| Formula | Symmetry | Case | Functional | Volume per atom [Å³/atom] | observed |
|---|---|---|---|---|---|
| NiPt2CoSi4 | Pm, #6 | -1% isotropic strain within the (010) plane | rev-vdW-DF2 | 13.5 | - |
| ZrNb5CN5 | P3m1 | at 8 GPa | r2SCAN | 10.8 | - |
| KAu4In6 | P-6m2 | - | PET-OMAD-S (machine-learned potential) | 22.8 | volume 22.70 Å³/atom (293 K, diffraction) |
| In3Ag5Sb4 | Pmm2, #25 | - | PBE | 24.6 | - |
| InGa2As2Sb | Imm2 | - | PET-OMat-S (machine-learned potential) | 27.7 | - |
| PbSnCs2Cl6 | P4/mmm, #123 | -2% isotropic strain within the (001) plane | PET-MAD-S 1.6+D3(BJ) (machine-learned potential) | 33.8 | - |
| SnPbP2 | R3m, #160 | - | PET-MAD-S 1.6+D3(BJ) (machine-learned potential) | 31.1 | - |
| Sn6Ge2SSe5Te2 | Pm, #6 | - | PET-OMat-S (machine-learned potential) | 28.7 | - |